formula  symmetry  case  functional  result  measured
YTe  P-6m2  +1.5% biaxial strain in the (0001) plane  MACE-MPA-0 (machine-learned potential)  V/N 29.9 Å3/atom  unstrained YTe (Fm-3m): volume 28.57 Å³/atom (diffraction)
Tl2InI3  Cmmm  at 1.5 GPa  GGA-PBEsol  V/N 33.2 Å3/atom  -
SrAgAs  P6₃/mmc  -  HSE  computed smallest valence-to-conduction band gap at the same k-point 0.284 eV  -
aluminium arsenide  R-3m  using the AlSb cell parameters  GGA-PBEsol  mean density of states in a window of roughly ±0.2 eV centred on EF 0.558 states/eV per atom; mean Fermi velocity ⟨vF⟩ 10.74 10⁵ m/s  -
InGaNAs  R3m  -  GGA-PBE  mean density of states in a window of roughly ±0.2 eV centred on EF 0.299 states/eV per atom  -
Nb₂As₃  C2/m  -  SevenNet-l3i5 (machine-learned potential)  Hill-averaged shear modulus GH 40.71 GPa; E_VRH 106.5 GPa; νH 0.308; longitudinal sound velocity vl (polycrystalline) 4.550 km s⁻¹; isotropic aggregate VS 2.396 km s⁻¹; Debye temperature (elastic) 297.7 K  -
zinc selenogallate  Ama2  +0.5% biaxial strain parallel to (001)  HSE06@PBE  computed bandgap energy 1.71 eV  unstrained ZnGa2Se4 (phase not stated): band gap 2.2 eV (298 K, approximate)
Cd₂ZnCl₆  P-3m1  +4.5% strain applied along the [11-20] axis  PBE+D4  effective mass of electrons 0.37 m0  -